Simulation summary

PBEsol+D3(BJ) run on C₅H₅BrIN (space group P2₁/m, no. 11) finished: calculated lowest direct bandgap = 2.007 eV
LDA run on Pb₂CdSSe₂ (space group I4mm, no. 107), biaxially strained by +0.8% in the (001) plane finished: N(E) within ~0.2 eV of E_F = 0.086 states/eV per atom
r2SCAN run on CsBaAs (space group P-62m) (remark: without LO-TO splitting) finished: top zone-centre optical mode = 149 cm^-1
HSEsol run on tetragonal Nb₅Ge₃ finished: calculated band gap = 0.00 eV [experimental value: band gap 0 eV (a metal, no gap)]
r2SCAN run on Co₃Mo₂Al (space group P4/mmm, no. 123), constrained to the Ti₃Mo₂Al lattice finished: elastic constant C13 = 37.28 GPa, elastic constant C33 = 118.2 GPa, elastic constant C44 = 61.75 GPa, maximum local spin moment = 1.941 Bohr magnetons, isotropic Poisson ratio (VRH) = 0.166, longitudinal wave velocity of the polycrystalline aggregate = 4.282 km/s
r2SCAN run on FeSbTe (space group P2₁/c, no. 14) finished: E_form = 0.01 eV atom⁻¹
HSE06+D3 run on C₄H₅I₃O₃ (space group P1̄, no. 2), pressure: 6 GPa finished: calculated band gap = 2.51 eV
PBEsol run on alpha-UH₂O₄, biaxially strained by +1% in the (100) plane finished: lowest zone-center optical phonon frequency (negative if imaginary) = 54.36 cm^-1, ε_∞ (isotropic average) = 4.305, directionally averaged long-wavelength refractive index = 2.075 [experimental value: unstrained UH2O4 (β, Pbca): refractive index 1.745 (at 589 nm, middle principal value)]
PET-OMat-S (machine-learned potential) run on FeMn₂PtNi₄ (space group Pmmm, no. 47) (remark: not the ground state) finished: compression modulus = 125 GPa
r2SCAN run on ordered Ta₀.₅Nb₀.₅Ir₅ (space group C2/m, no. 12) finished: Debye temperature Θ_D from the average sound velocity = 433.1 K
PBEsol run on Ni3Al5 (space group Cmmm) finished: N(E) within ~0.4 eV of E_F = 0.311 states/eV per atom
r2SCAN run on NbW4Mo2 (space group Cm), +1.5% biaxial strain in the (001) plane finished: N(E) within ~0.2 eV of E_F = 0.380 states/eV per atom, strain energy per atom = 10.10 meV per atom, direction-averaged in-plane stress σ_ip (positive for tension) = 6.799 GPa
r2SCAN run on ordered Cd₀.₆₂₅Hg₀.₃₇₅S (space group P3m1, no. 156), biaxially strained by -1.6% in the (112̄0) plane finished: directionally averaged hole effective mass (harmonic mean) = 0.311 mₑ, strain energy per atom = 3.209 meV per atom, direction-averaged in-plane stress σ_ip (positive for tension) = -1.138 GPa
mBEEF run on ordered AgGe₀.₅Si₀.₅Te₂ (space group Fmm2, no. 42), -1% strain applied along the [001] axis finished: calculated band gap = 0.21 eV
MACE-MPA-0 (machine-learned potential) run on Nb₂Cu₃Ir (space group P6₃/mmc, no. 194) finished: E_form = -0.08 eV atom⁻¹
PET-OMAD-S (machine-learned potential) run on SrCaSnGeSe4 (space group P2/m) finished: mean atomic volume = 26.3 Å³/atom
r2SCAN run on Cd3Zn2Se3Te2 (space group Cm), -2.25% uniaxial strain along [100] finished: strain energy per atom = 2.893 meV per atom, σ_uniaxial (tensile > 0) = -1.348 GPa
PET-OMat-S (machine-learned potential) run on ordered TiFeRhGa₀.₅Al₀.₅ (space group P4̄m2, no. 115) finished: elastic constant C44 = 104.6 GPa, isotropic Poisson ratio (VRH) = 0.264, longitudinal wave velocity of the polycrystalline aggregate = 6.427 km/s, transverse acoustic velocity v_T in polycrystalline form = 3.641 km/s, Debye temperature Θ_D from the average sound velocity = 508.8 K
PBEsol run on Sb2SSe2 (space group Cc) finished: E_form = -0.11 eV atom⁻¹
optPBE-vdW run on monosilane (space group I4̄3m, no. 217), biaxially strained by -0.8% in the (111) plane finished: calculated band gap = 6.92 eV
HSE06 run on AgFe2SbTe4 (space group I-42m) (remark: not the ground state) finished: net magnetic moment μ = 1.00 μB/atom
PBEsol run on PbAg2GeS3Se (space group P21) finished: calculated band gap = 0.35 eV
HSE06 run on MgCoPt₂B (space group P4/mmm, no. 123) finished: mean atomic volume = 13.1 Å³/atom
SevenNet-l3i5 (machine-learned potential) run on CrSn₁₂ (space group Im3̄, no. 204) finished: mean atomic volume = 26.6 Å³/atom
PBEsol run on BaGdS2 (space group R-3m), -1.2% biaxial strain in the (0001) plane finished: net magnetic moment μ = 1.72 μB/atom
r2SCAN run on InGaZnO4 (space group R3m), +0.5% biaxial strain in the (10-10) plane finished: mean atomic volume = 11.8 Å³/atom
PBEsol run on ordered Sn₀.₅Ge₁.₅C (space group P3m1, no. 156) finished: E_form = 0.64 eV atom⁻¹
PET-MAD-S 1.6 (machine-learned potential) run on Ti₃TaCd₂C₂ (space group P3m1, no. 156) (remark: without LO-TO splitting) finished: top zone-centre optical mode = 660 cm^-1
r2SCAN+D3(BJ) run on C₁₈H₄F₄N₄S₄ (space group P1̄, no. 2) finished: mean atomic volume = 12.0 Å³/atom [experimental value: volume 12.15 Å³/atom (93 K, diffraction)]
PBEsol run on ordered In₀.₄Al₀.₆P (space group R3m, no. 160), biaxially strained by -1% in the (0001) plane finished: electron effective mass m* = 0.35 mₑ
CHGNet 0.3.0 (machine-learned potential) run on V₂MoO₆ (space group P3̄1m, no. 162) finished: mean atomic volume = 10.7 Å³/atom
SevenNet-0 (machine-learned potential) run on CrCoF₆ (space group R3̄, no. 148) finished: elastic constant C44 = 30.10 GPa, isotropic Poisson ratio (VRH) = 0.026, longitudinal wave velocity of the polycrystalline aggregate = 3.909 km/s, transverse acoustic velocity v_T in polycrystalline form = 2.726 km/s, Debye temperature Θ_D from the average sound velocity = 369.2 K